| Crystal | Symmetry | Case | lab value | Method | Volume [Å³/atom] |
|---|---|---|---|---|---|
| TiSc₂Si | P4/nmm | - | - | r²SCAN | 20 |
| NbNF₂ | P2₁/c | - | - | r2SCAN+rVV10 | 14 |
| Nb₆Si₅ | Ibam | no spin | - | r²SCAN | 16 |
| Pt₂Co₄Ba | C2/m | - | - | r²SCAN | 18 |
| FeY₂Li₂S₅ | Cm | - | - | r²SCAN | 20 |
| Fe₃₂AsSe₈S₂₃ | Cm | - | - | r²SCAN | 20 |
| WMoO5 | P-1 | - | - | r2SCAN+rVV10 | 12 |
| TcNb₂ | I4/mmm | - | - | r²SCAN | 17 |
| CaGa5Si3 | P4/nmm | - | - | r²SCAN | 21 |
| MoTiSi₂ | Pmc2₁ | - | - | r²SCAN | 14 |
| Sr3CaH6F2 | F-43m | - | - | r²SCAN | 16 |
| Al₃Mo₂Sr₃ | Pmmn | - | - | r²SCAN | 29 |
| Ni₃Ba₃As₄ | Cmcm | - | - | r²SCAN | 25 |
| RuLaF₇ | P-1 | - | - | r2SCAN+rVV10 | 14 |
| Fe3Al2Si | P-3m1 | - | - | r²SCAN | 11 |
| Ga₂MgO₂ | Cm | - | - | r²SCAN | 12 |
| AuSc₃ | Pnma | - | - | r²SCAN | 22 |
| VCaC | P1 | - | - | r²SCAN | 21 |
| In₅NiV₂ | P4/mbm | - | - | r²SCAN | 19 |
| Y3CuAs2O2 | P63mc | - | - | r2SCAN+rVV10 | 18 |
| CdMn3S4 | P3m1 | - | - | r2SCANh | 23 |
| MoTe | P-1 | - | - | r2SCAN+rVV10 | 23 |
| Na2V3O7 | C2/m | - | Na2V3O7 (P31c): volume 13.60 Å³/atom (diffraction) | r²SCAN | 10 |
| CdNa₂SiO₄ | I-42m | - | - | r²SCAN | 14 |